Calculated properties

the study of a defect (r²SCAN, against HSE06's band edges) gives Li_{i} in Ba2ZnO3 (C2/c) a ΔH_f of the defect at E_F = E_VBM + E_g/2 in its most favorable growth limit of 0.97 eV and an energy to form the interstitial from its elemental reservoir at a mid-gap Fermi level of -0.19 eV. r²SCAN+rVV10 gives BaAg2GeS4 (I-42m) a cell volume per atom of 23.2 Å³ per atom. When it is measured, the volume is 23.36 Å³/atom (diffraction). r²SCAN+rVV10 gives the PdIn2(211) surface (Fm-3m) a surface energy of 1.15 J/m². r²SCAN+rVV10 predicts that the In5SnSb3Te(170) surface (C222_1) (remark: perhaps lowered by a distortion) has a surface energy of 0.57 J/m². r²SCAN gives the ordered In0.0625Ga1.9375O3(11-1) surface (P1) a surface energy of 1.51 J/m². PBEsol gives ScZr2In (I4/mmm) an incompressibility of 91 GPa. r²SCAN+rVV10 predicts that SrNH (Pnma) has a cell volume per atom of 13.6 Å³ per atom. r²SCAN+rVV10 gives ordered Ta0.5Nb2.5C2 (C2/m) a calculated E_g of 0.00 eV. r²SCAN gives TaNbC2 (R-3m) a Wulff shape elongation of 1, a flatness of the crystal's equilibrium form of 1, a percentage area of the main crystallographic form in the equilibrium habit of 100 %, a weighted surface energy γ̄ (Wulff shape) of 1.623 J/m², a nanoparticle formation energy (size 5 nm) of -0.500 eV/atom and a sphericity of the equilibrium crystal shape of 0.81. r²SCAN gives the La3PtSn(102) surface (Pnma) a surface energy of 0.88 J/m². r²SCAN predicts that the monazite-type calcium sulphate(011) surface has a surface energy of 0.37 J/m². r²SCAN predicts that the CaGe(PO4)2(100) surface (C2/c) has a surface energy of 0.87 J/m². r²SCAN gives Ti2V2C3 (R-3m) (rich: C) a surface formation energy of the most favourable termination of the easiest face at the C-rich extreme of 2.09 J/m² and a work function Φ for the most stable facet and termination at the C-rich limit of 4.38 eV. r²SCAN+rVV10 predicts that the In5Bi2Te(11-2) surface (Cm) has a surface energy of 0.48 J/m². HSE06 predicts that MgOsO4 (Cmmm) has a calculated E_g of 1.71 eV. r²SCAN gives spinel cadmium aluminate a cell volume per atom of 10.5 Å³ per atom. r²SCAN+U+rVV10 gives Ca3Mn2O7 (Cmc21) a maximum local magnetic moment of 2.51 μ_B, a saturation magnetic polarisation J_s of 0.00 T and an energy by which FM order is favored over the best competing order of -28 meV per magnetic atom. r²SCAN predicts that the Y2Ni2In(110) surface (P4/mbm) (spin polarization neglected) has a surface energy of 1.37 J/m². r²SCAN gives an isolated Pd solute atom in Hf2N (dihafnium nitride) (P4_2/mnm) an enthalpy of solution of Pd of 2.44 eV, a heat of solution of palladium at its solubility limit of 3.98 eV and a Pd impurity relaxation volume Ω_rel of -1.3 Å³. r²SCAN+rVV10 predicts that the ordered In0.75Al0.25As(331) surface (P-43m) (remark: may be polar) has a surface energy of 0.94 J/m². r²SCAN+rVV10 predicts that perovskite dysprosium orthogallate has a formation energy per atom of -3.09 eV/atom. r²SCAN+rVV10 gives Er2Mo2C3 (C2/m) a cell volume per atom of 14.3 Å³ per atom. As measured, Er2Mo2C3 (C2/m) has a volume of 14.35 Å³/atom (diffraction). r²SCAN predicts that LaNi2Rh3 (Cmmm) has a cell volume per atom of 16.0 Å³ per atom. HSE06 predicts that Mg3InN (Pm-3m) has a cell volume per atom of 16.6 Å³ per atom.